First-principles data

Compound	Space group	System	experiment	Method	Remark	Result
ZnPt₂ScBa	No. 119	-	-	r²SCAN	-	density 9.507 g/cm³; mean distance to the nearest neighbour 2.815 Å; lattice constant a 4.307 Å; lattice constant c 12.01 Å; mean distance from the Ba site to its 16 nearest neighbours 3.525 Å
PdNaCsH₂	No. 107	+0.75% (001) biaxial strain	-	r2SCAN+D3(BJ)-ATM	-	energy relative to the unstrained cell 0.304 meV/atom; mean in-plane stress, positive in tension 0.292 GPa
aluminum antimonide	No. 194	-	-	LDA	-	density of states within about 0.2 eV of the Fermi level 0.369 states/eV per atom; mean Fermi velocity 7.726 10⁵ m/s
SnLa₃O	No. 221	-	-	r²SCAN	-	volume 25.9 Å³ per atom
GaMnSi	No. 139	-	-	HSE	-	volume 13.1 Å³ per atom
Cu₃Ni	No. 123	-	Cu0.75Ni0.25 (alloy, Fm-3m): band gap 0 eV (metallic, no gap)	HSE	-	calculated band gap 0.00 eV
GaCu₃Ca₂	No. 8	-	-	PET-OMat-S (machine-learned potential)	-	formation energy -0.24 eV per atom
Ge₂Si	No. 44	-4.5% strain along [001], no Poisson relaxation	-	GGA-PBEsol	-	mean distance to the nearest neighbour 2.370 Å; shortest distance from Ge to its first shell of neighbours 2.362 Å; longest distance from Ge to its first shell of neighbours 2.418 Å
Hf2RuN3	I4/mmm	-	-	r²SCAN	-	volume 11.2 Å³ per atom
Cd₄SSe₂Te	No. 115	-	-	PET-OMAD-S (machine-learned potential)	without LO-TO splitting	highest zone-center phonon frequency 249 cm⁻¹
YSrSi	No. 139	-	-	BEEF-vdW	-	density of states within about 0.2 eV of the Fermi level 0.347 states/eV per atom
ZnHg₃CdTe₅	No. 44	P = 2 GPa	-	r²SCAN	-	volume 32.5 Å³ per atom
PbCdSeTe	No. 156	P = 1.5 GPa	-	HSEsol	doubtful: the gap is so narrow that the bands may be crossed or inverted	calculated smallest direct gap 0.198 eV
AlBN₂	No. 8	+0.5% (100) biaxial strain	-	AK13	-	calculated band gap 3.91 eV
GaAg₂BaGe	No. 119	-	-	PET-MAD-S 1.6 (machine-learned potential)	-	volume 23.9 Å³ per atom
B₂AsSb	No. 160	+1.5% uniaxial strain parallel to [11̄00]	-	GGA-PBEsol	-	volume 16.0 Å³ per atom
Mg2Zn2HfSnO8	C2/m	-	-	HSE12	doubtful	hole mass (harmonic mean over directions) 1.203 m_e
CaHf2Ir2	I4/mmm	-	-	LDA	-	volume 20.8 Å³ per atom
TaTi₂Ge	No. 225	-	-	rVV10	-	formation energy -0.21 eV per atom
PbMgSr₂S₄	No. 10	-	-	GLLB-SC	-	mean electron effective mass 0.42 electron masses
Au3In	Pmmn	at 9 GPa	Au3In (Pmmn) at ambient pressure: volume 17.98 Å³/atom (diffraction)	GGA-PBEsol	-	volume 17.0 Å³ per atom
PtPdCl₆	No. 148	-	-	PET-MAD-S 1.6 (machine-learned potential)	-	shear modulus (Hill average) 16.14 GPa; Young's modulus (Hill average) 43.21 GPa; elastic constant C11 60.78 GPa; elastic constant C12 25.46 GPa; elastic constant C13 37.49 GPa; elastic constant C33 96.18 GPa
AlScIn₂O₆	No. 148	-	-	r²SCAN	-	density 5.890 g/cm³; mean distance to the nearest neighbour 1.975 Å; lattice constant a 5.364 Å; lattice constant c 13.49 Å; mean distance from the In site to its 3 nearest neighbours 2.092 Å
AlNa₃P₂	No. 72	-	-	GGA-PBEsol	-	formation energy -0.51 eV per atom